Simulation summary

When ZnCo [P-6m2, no. 187] is calculated with DFT (PBEsol), the atomic volume is 11.6 Å³/atom.

When AlRuTi5C3 [R3m, no. 160] is calculated with MACE-MPA-0 (machine-learned potential), the atomic volume is 12.7 Å³/atom.

When ordered Hf0.5Zr0.5C [P4/mmm, no. 123] is calculated with DFT (PBEsol), the atomic volume is 12.5 Å³/atom.

We ran r2SCAN+rVV10 on ordered Si0.125Ge0.875 [P-43m, no. 215] and found that its atomic volume is 22.4 Å³/atom.

We ran DFT (PBE) on SnSiO4 [C2] and found that its atomic volume is 18.6 Å³/atom.

When Mn3CuLi2O8 [R-3m, no. 166] is calculated with MACE-MPA-0 (machine-learned potential), the atomic volume is 10.4 Å³/atom.

When Ta5Ge3 [I4/mcm, no. 140] (uniaxial strain ∥ [110]: +1%) is calculated with PET-OMat-S (machine-learned potential), the atomic volume is 16.9 Å³/atom.

When Mg6SiSnGe [Imm2, no. 44] (+2.4% equibiaxial strain in (010)) is calculated with PET-OMat-S (machine-learned potential), the atomic volume is 24.0 Å³/atom.

When ordered Mg0.75Zn0.25Se [Pm-3m, no. 221] is calculated with DFT (PBE), the atomic volume is 20.5 Å³/atom.

We ran DFT (r2SCAN) on B2 AuLu [Pm-3m, no. 221] and found that its atomic volume is 21.6 Å³/atom. Experimentally, it has a volume of 21.35 Å³/atom (diffraction).

When ordered In0.5Ga0.5S [P-3m1, no. 164] (-1.5% equibiaxial strain in (0001)) is calculated with PBE+D3, the atomic volume is 23.8 Å³/atom.

When HgZn3S3Te [Cm] is calculated with Stillinger-Weber (force field), the atomic volume is 23.1 Å³/atom.

When BaSrTi2O6 [Cm] is calculated with DFT (PBEsol), the atomic volume is 12.3 Å³/atom.

We ran DFT (PBEsol) on cubic TaAgO3 and found that its atomic volume is 12.4 Å³/atom. As measured, TaAgO3 (R3c) has a volume of 12.10 Å³/atom (diffraction).

When TiMoSi4 [F222] is calculated with MACE-MPA-0 (machine-learned potential), the atomic volume is 13.7 Å³/atom.

When MgO2 [R-3m, no. 166] is calculated with PET-OMat-S (machine-learned potential), the atomic volume is 10.3 Å³/atom.

We ran DFT (PBE) on TaNbO5 [Cmcm] and found that its atomic volume is 19.1 Å³/atom.

When Heusler LuCu2In [Fm-3m] is calculated with PET-OMAD-S (machine-learned potential), the atomic volume is 16.9 Å³/atom. Experiment gives it a volume of 17.24 Å³/atom (diffraction).

When Ta2O5 [Pbam, no. 55] is calculated with SevenNet-0 (machine-learned potential), the atomic volume is 18.6 Å³/atom. As measured, Ta2O5 (Pmmm) has a volume of 12.73 Å³/atom (diffraction).

We ran DFT (PBE) on InAu4Ge [P-6m2, no. 187] and found that its atomic volume is 19.3 Å³/atom.

When WSSe [P-6m2, no. 187] (at a pressure of 4.5 GPa) is calculated with PET-OMAD-S+D3(BJ) (machine-learned potential), the atomic volume is 16.8 Å³/atom.

We ran DFT (PBEsol) on ordered Si0.5Ge2.5Sb4 [Pm, no. 6] and found that its atomic volume is 29.6 Å³/atom.

We ran rev-vdW-DF2 on PdBrCl [Cc, no. 9] and found that its atomic volume is 25.1 Å³/atom.

We ran DFT (PBEsol) on AlSc2N3 [Immm, no. 71] (-0.5% equibiaxial strain in (001)) and found that its atomic volume is 10.2 Å³/atom.